Compound; Space group; System; Theory; Atomic volume [A^3/atom]; expt.
monoclinic CuGa5S8; No. 5; -; r²SCAN; 20.7; -
orthorhombic Pd6Se; No. 62; -; r²SCAN; 15.9; -
Rh4ZnSi2; C2/m; -; r²SCAN; 13.8; -
hexagonal ZrCoGa; No. 189; -; r²SCAN; 15.5; -
YCBr; C2/m; -; optB86b-vdW; 21.5; -
BaAu5Si2; Pnma; -; r²SCAN; 20.9; -
tetragonal Y3Zr2Sb3; No. 123; -; r²SCAN; 26.8; -
orthorhombic TmBO3; No. 40; -; r²SCAN; 11.3; TmBO3 (P63/mcm): volume = 10.88 Å³/atom (diffraction)
tetragonal Ba3Zr2O7; No. 139; -; r2SCAN0; 15.9; -
MgCuAs; Pnma; -; r²SCAN; 16.2; volume = 16.40 Å³/atom (diffraction)
Sn8Te7S; R3m; -; r2SCAN+rVV10; 31.3; -
cubic Ti2NbZn; No. 225; -; r2SCAN+rVV10; 16.1; -
Ruddlesden-Popper Ba2PbO4; -; -; r2SCAN0; 17.3; volume = 17.53 Å³/atom (diffraction)
rhombohedral Zn2SnO4; No. 148; -; HSE; 13.1; -
MgPt7Ge2; I4/mmm; -; r²SCAN; 16.0; -
tetragonal Sc3Ru2Au; No. 123; -; r²SCAN; 17.2; -
orthorhombic BaY2ZnO5; No. 62; NM calculation; r2SCAN+U; 13.8; BaY2ZnO5 (Pnma): volume = 13.81 Å³/atom (diffraction)
tetragonal Fe8Si; No. 139; -; r²SCAN; 11.6; -
Na2In2GeSe6; Cc; -; r2SCAN+rVV10; 28.4; volume = 28.33 Å³/atom (293 K, diffraction)
monoclinic Y5Se7; No. 12; -; r2SCAN+rVV10; 25.7; -
tetragonal AgCuZnGeTe4; No. 82; -; HSE06+D3; 27.6; -
rhombohedral MgMn(CO3)2; No. 148; -; r2SCAN+U; 9.8; -
Ta4Tc; I4/m; -; r²SCAN; 17.2; -
triclinic Bi14MoO24; No. 1; -; r2SCANh; 17.0; -
Nb2O5; Pmmn; -; r²SCAN; 14.0; Nb2O5 (C2/c): volume = 11.91 Å³/atom (diffraction)
15R-ZnS; R3m; -; r²SCAN; 19.6; volume = 19.85 Å³/atom (15-layer polytype, diffraction)
tetragonal ordered ZrIn0.8Al0.2; No. 83; -; r²SCAN; 21.4; -
TaMn2; P63/mmc; -; r²SCAN; 14.2; volume = 13.26 Å³/atom (diffraction)
cubic YPtSb; No. 216; -; r2SCANh; 23.6; volume = 23.05 Å³/atom (diffraction)
orthorhombic Ti3CN2; No. 71; -; revTPSS; 9.7; -
Zr3Cu4Si4; Immm; -; r²SCAN; 14.8; -
monoclinic Zr8O3N; No. 10; -; r²SCAN; 15.9; -